DFT results

[MACE-MPA-0+D3(BJ) (machine-learned potential)] monoclinic Sb₃PS₂Se₄ in Cm: volume = 26.2 Å³/atom
[optB86b-vdW] rhombohedral CdO in R3m: volume = 16.6 Å³/atom [experiment: CdO (Fm-3m): volume = 12.94 Å³/atom (diffraction)]
[PBEsol+D3(BJ)] trigonal HgAu₂ZnGa in P3m1: calculated band gap = 0.00 eV
[LDA] rhombohedral La₂Ge₂Se in R3̄m: formation energy = -1.27 eV/atom
[LDA] tetragonal Rh₂Al₃ in I4/mmm: density of states within about 0.2 eV of the Fermi level = 0.551 states/eV per atom
[SevenNet-0 (machine-learned potential)] tetragonal CaCuTeF in P4/nmm, -1.5% biaxial strain in the (001) plane: volume = 19.0 Å³/atom
[rVV10] cubic MgPd₂In in Fm3̄m: volume = 17.4 Å³/atom
[r²SCAN] delafossite CuAlO2 in R-3m, -2% uniaxial strain along [0001]: lowest optical phonon at the zone centre (negative if imaginary) = 153.2 cm⁻¹, mean lattice thermal conductivity at 300 K = 65.92 W/(m K), lattice thermal conductivity across the c axis at 300 K = 58.86 W/(m K), lattice thermal conductivity along the c axis at 300 K = 80.05 W/(m K), mean lattice thermal conductivity at 300 K with a single isotope of each element = 67.07 W/(m K) [experiment: unstrained CuAlO2 (delafossite, R-3m): thermal conductivity = 3.5 W/(m K) (298 K), thermal conductivity = 3.5 W/(m K) (298 K, bulk material)]
[DD-r2SCANH] monoclinic TiSi₃O₈ in C2/m: calculated smallest direct gap = 4.350 eV
[LDA+SOC] Li2TlPO4 in I-42m, -1.5% uniaxial strain along [100], other dimensions held: calculated smallest direct gap = 3.046 eV
[r²SCAN] rhombohedral SbGaF₆ in R3̄, on the lattice of SbAlF6: mean distance to the nearest neighbour = 1.929 Å, mean distance from the Ga site to its 6 nearest neighbours = 1.890 Å
[r²SCAN] fergusonite LaNbO4 in C2/c, -1.6% uniaxial strain along [001]: energy relative to the unstrained cell = 1.115 meV/atom, uniaxial stress, positive in tension = -1.714 GPa
[GGA-PBEsol] PdGa2F6 in Fm-3m: lowest optical phonon at the zone centre (negative if imaginary) = -58.67 cm⁻¹, birefringence (extraordinary less ordinary index) = 0.000
[PBE0] tetragonal Ag₂ZnGeTe₄ in I4̄: calculated smallest direct gap = 1.459 eV
[GGA-PBEsol] cubic Pt₆AuBi in Fm3̄m: bulk modulus = 224 GPa
[LDA] MgCoO2 in P4/mmm (remark: not the ground state; doubtful): formation energy = -1.98 eV/atom